Simulation summary

1. Zr3C2N in P-31m: PET-OMat-S (machine-learned potential) formation energy -1.08 eV/atom
2. AuLi4F5 in R-3m, #166, keeping the Li4AgF5 lattice: GGA-PBE orientationally averaged effective hole mass (harmonic average) 0.992 m_e
3. WO3 in Pm-3m, #221, under biaxial strain of -0.5% in the (001) plane: GGA-PBE atomic volume 14.0 A^3/atom; vs experimental value: unstrained WO3 (P21/c): volume 13.22 Å³/atom (diffraction)
4. AlGa2InO6 in R3, #146: MACE-MPA-0 (machine-learned potential) incompressibility 186 GPa
5. WTiTe8 in P422, #89, under biaxial strain of -1.2% in the (001) plane: MACE-MPA-0 (machine-learned potential) atomic volume 28.6 A^3/atom
6. Sr2SnNbO6 in P4/mmm: SevenNet-l3i5 (machine-learned potential) incompressibility 141 GPa
7. Si3N2P2 in P2_1/m, #11: PET-OMat-S (machine-learned potential) atomic volume 14.9 A^3/atom
8. Si2CGe in R3m, #160, ε_[11-20] = +0.75%, uniaxial: PET-OMat-S (machine-learned potential) atomic volume 15.4 A^3/atom
9. Mo3W2Nb in C2/m, #12, under biaxial strain of -1.6% in the (010) plane: r²SCAN lattice parameter a 9.370 Å, b-axis length 4.574 Å, unit-cell edge length c 5.413 Å, ρ_calc 13.10 g/cc, mean nearest-neighbour (NN) spacing 2.702 Å, minimum distance from W to its nearest neighbors 2.699 Å
10. Al2O3 in Pna2_1, #33, under biaxial strain of +2% in the (001) plane: r²SCAN first-shell O bond distance (max.) 2.233 Å, strain along the (001) plane normal -1.349 %
11. NbTaN2 in P-6m2, -1.5% biaxial strain in the (0001) plane: GGA-PBE lattice parameter a 2.931 Å, unit-cell edge length c 16.94 Å, ρ_calc 11.93 g/cc, mean nearest-neighbour (NN) spacing 2.199 Å, minimum distance from Ta to its nearest neighbors 2.196 Å, first-shell Ta bond distance (max.) 2.212 Å
12. CrHfN2 in P4/mmm, #123: PET-OMat-S (machine-learned potential) incompressibility 220 GPa